Calculated properties

r2SCAN predicts that trigonal CaMg₂N₂ [No. 164] has a heat of formation of -0.98 eV atom⁻¹.

r2SCAN+rVV10 gives Ga2Se3 [P3m1] a volume per atom of 23.4 Å^3/atom. As measured, Ga2Se3 (Cc) has a volume of 24.56 Å³/atom (diffraction).

r2SCAN predicts that orthorhombic MnRuGa₆ [No. 65] has a volume per atom of 17.0 Å^3/atom.

r2SCAN+rVV10 gives LiZn2GaSe4 [I-42m] a net magnetization of 0.00 μ_B/atom.

derived from r2SCAN and from AFQMC on cohesion (with the RPA's size correction) predicts that chalcopyrite BeSiN2 [I-42d] has an atomization energy per unit volume calculated with AFQMC of 0.709 eV/Å³.

r2SCAN predicts that monoclinic MgGa₂TiO₆ [No. 13] has a net magnetization of 0.00 μ_B/atom.

r2SCAN predicts that orthorhombic CuZnGaS₃ [No. 21] has a volume per atom of 18.9 Å^3/atom.

PBEsol+DMFT at 600 K with a fixed double counting, paramagnetic gives VNi2Sn2 [P21/c] (double counting: fixed, bands: pbesol, kelvin: 600) an energy gap from paramagnetic DMFT of 0.0 eV, a maximum persistent local moment μ_loc (one Cartesian component, paramagnetic DMFT) of 2.04 μB and a maximum DMFT instantaneous local moment √⟨m_z²⟩ of 2.67 μB.

r2SCAN predicts that orthorhombic SrSnO₂ [No. 61] has a net magnetization of 0.00 μ_B/atom.

r2SCAN gives monoclinic LuIrO₄ [No. 14] a volume per atom of 11.8 Å^3/atom.

r2SCAN gives trigonal MgInAlSiS₆ [No. 144] an energy above the convex hull of competing phases of 34 meV/atom.

r2SCAN gives CrSi3 [Pmma] a volume per atom of 14.1 Å^3/atom.

r2SCAN+rVV10 gives trigonal SiTe₂Se₂ [No. 144] a heat of formation of -0.23 eV atom⁻¹.

r2SCAN+U gives YNiCoO4 [P-1] a heat of formation of -2.17 eV atom⁻¹.

r2SCAN+rVV10 predicts that monoclinic ScInSb₂ [No. 10] has a crystal density of 5.76 g/cc, an energy above the convex hull of competing phases of 237 meV/atom, a cohesive energy (E_coh) of 3.54 eV atom⁻¹ and a DOS(EF) of 0.28 per eV per atom.

r2SCAN+rVV10 predicts that triclinic AgCu₂SbO₄ [No. 2] (no spin) has a theoretical minimum direct band gap of 0.26 eV.

r2SCAN gives TiP-type HfAs a bulk modulus of 135 GPa.

r2SCAN+rVV10 gives a (118) slab of tetragonal Cr₃Mn₂ [No. 139] a surface formation energy of 2.39 J/m2.

r2SCAN predicts that orthorhombic NiAl₂ZrN₄ [No. 25] has a volume per atom of 11.9 Å^3/atom.

r2SCAN gives trigonal Zn₃WO₅ [No. 143] a heat of formation of -1.70 eV atom⁻¹.

r2SCAN+rVV10 gives the (114) surface of ZnCoSe2 [P-4m2] a surface formation energy of 0.72 J/m2.

r2SCAN+rVV10 gives monoclinic Mo₃As₅ [No. 6] a volume per atom of 17.4 Å^3/atom.

r2SCAN+rVV10 gives orthorhombic ScGaSb₂ [No. 25] a theoretical band gap of 0.00 eV.

r2SCAN gives CaAl3P3 [R3m] a crystal density of 2.40 g/cc and a cohesive energy (E_coh) of 4.12 eV atom⁻¹.